Compound; Space group; Case; Method; Remark; Result; experiment
Eu3Ni7B2; R-3m; -; r²SCAN; -; volume 13.7 Å³/atom; -
matlockite-type SrIF; -; (001) surface plane; r2SCAN+rVV10; -; surface energy 0.13 J/m2; -
AuGaO2; I-4m2; -; r²SCAN; -; "density 8.46 g/cm³; energy above competing phases 123 meV/atom; cohesive energy 4.20 eV/atom"; -
tetragonal Ca3Y2Hf7In2Te5; #139; -; PBEsol; -; "shear modulus 36 GPa; Young's modulus 93 GPa"; -
orthorhombic AgAlS2; #26; -; HSE06; -; calculated least direct gap 2.90 eV; AgAlS2 (chalcopyrite, I-42d): band gap 3.13 eV
BaScO2; P4/nmm; -; r²SCAN; -; bulk modulus 30 GPa; -
CuV2O6; P21/c; (20-1) surface; r²SCAN; -; surface energy 0.60 J/m2; -
orthorhombic Ag2SO4; Fddd; -; G0W0 with spin-orbit coupling; -; calculated band gap 3.63 eV; optical gap 3.86 eV (at room temperature, by diffuse reflectance, on a polycrystalline sample)
tetragonal Hg2ZnMnTe4; #121; -; r2SCAN+rVV10; -; "largest atomic moment 4.37 μB; magnetisation 0.00 T; lead of parallel spins over the best other order -12 meV per magnetic atom"; -
orthorhombic PbICl; #62; -; HSE06; -; calculated band gap 3.54 eV; -
tetragonal SrFeO4; #88; -; r²SCAN; -; net magnetic moment 0.00 μB/atom; -
orthorhombic WPt2; #71; -; r²SCAN; -; "shear modulus 148 GPa; Young's modulus 384 GPa"; -
C14 Laves phase MgZn2; -; -; PBEsol; -; net magnetic moment 0.00 μB/atom; -
monoclinic Co2Al9; #14; -; r²SCAN; -; formation energy -0.28 eV/atom; formation enthalpy -0.312 eV/atom (298 K)
trigonal Co3GeSi5; #164; (0001) surface plane, spin-unpolarized; r²SCAN; -; work function 4.90 eV; -
trigonal Li3YN2; #164; -; r²SCAN; -; volume 9.8 Å³/atom; -
CdBe3Te4; I-42m; -; r²SCAN; -; bulk modulus 54 GPa; -
monoclinic BaGe4O9; #5; -; r²SCAN; -; "hole self-trapping energy 1.00 eV; depth of the self-trapped hole's level 2.47 eV"; -
Ca3Al2As2Se2; R-3m; -; an optimally tuned hybrid with spin-orbit coupling; -; calculated band gap 1.54 eV; -
hexagonal La3RuPt2In3; #174; (11-21) surface plane; r²SCAN; on the La2RuPt side of (11−21), next to La and Ru; energy of CH4's fragments side by side in r2SCAN -0.34 eV; -
monoclinic In16Se7S16F; #6; -; HSEsol; -; "calculated band gap with spin-orbit coupling 2.26 eV; density 4.06 g/cm³; energy above competing phases 69 meV/atom"; -
L12 TiAl3; -; (221) surface plane; r²SCAN; -; surface energy 1.40 J/m2; -
Mo4Zn3Al8Si; P4/mmm; (101) surface; r²SCAN; -; surface energy 1.47 J/m2; -
MoMnP; P-62m; -; r²SCAN; -; formation energy -0.49 eV/atom; -